DFT results

- LiGa2Ge [Fm-3m, no. 225]: PET-MAD-S 1.6 (machine-learned potential) formation enthalpy 0.04 eV/atom
- AgAuSn [R3m, no. 160]: PET-MAD-S 1.6 (machine-learned potential) formation enthalpy 0.09 eV/atom
- MAX-phase Ti2CGe: GGA-PBEsol formation enthalpy -0.91 eV/atom
- CsCl-type ruthenium aluminide: GGA-PBE formation enthalpy -0.65 eV/atom; vs observed: formation enthalpy = -120 kJ/mol
- half-Heusler ScAuSn: WC (remark: doubtful: it includes the strain energy of another functional's geometry) formation enthalpy -0.85 eV/atom
- Sc2GaN3 [Immm]: MACE-MPA-0 (machine-learned potential) formation enthalpy -1.28 eV/atom
- ordered Ta0.5Nb0.5Co3 [P-6m2, no. 187]: PET-OMat-S (machine-learned potential) formation enthalpy -0.21 eV/atom
- HgZnSTe [R3m, no. 160]: WC (remark: doubtful: it includes the strain energy of another functional's geometry) formation enthalpy -0.32 eV/atom
- CdHgS2 [P3m1]: GGA-PBEsol formation enthalpy -0.39 eV/atom
- SrCaMg4Sb4 [C2/m, no. 12]: PET-OMAD-S (machine-learned potential) formation enthalpy -0.75 eV/atom
- φ-AgIn2: GGA-PBEsol formation enthalpy -0.05 eV/atom
- MgAgAs-type TiPtGe: DFT-LDA formation enthalpy -0.90 eV/atom
- MoRu2Al [Fm-3m]: GGA-PBEsol formation enthalpy -0.29 eV/atom
- HfAu2Ga [Fm-3m, no. 225]: GGA-PBEsol formation enthalpy -0.44 eV/atom
- LiCu2Zn [Fm-3m, no. 225]: DFT-LDA formation enthalpy -0.10 eV/atom
- W2CoB2 [Immm]: GGA-PBEsol formation enthalpy -0.53 eV/atom
- TaWMo2 [P2/m, no. 10]: GGA-PBEsol formation enthalpy -0.09 eV/atom
- GeSi5 [I-4m2, no. 119]: PET-OMAD-S (machine-learned potential) formation enthalpy 0.00 eV/atom
- Mg3STe2 [I-4m2, no. 119]: PBEsol+D3 formation enthalpy -1.02 eV/atom
- BaSi2 (barium disilicide) [R-3m, no. 166]: PET-OMAD-S (machine-learned potential) formation enthalpy -0.29 eV/atom; vs observed: BaSi2 (Pnma): formation enthalpy = -140 kJ/mol, or -0.484 eV/atom (powder, Knudsen effusion vapour pressures)
- rock-salt cadmium telluride: GGA-PBE formation enthalpy -0.28 eV/atom; vs observed: CdTe (ZnS type, F-43m): formation enthalpy = -24.33 kcal/mol (298 K)
- In4P3As [R3m]: GGA-PBEsol formation enthalpy -0.20 eV/atom
- rock-salt MgSe [Fm-3m]: revTPSS formation enthalpy -1.37 eV/atom; vs observed: formation enthalpy = -272.3 kJ/mol (rocksalt, 298 K)
- TaMo2 [I4/mmm, no. 139]: r2SCAN meta-GGA formation enthalpy -0.18 eV/atom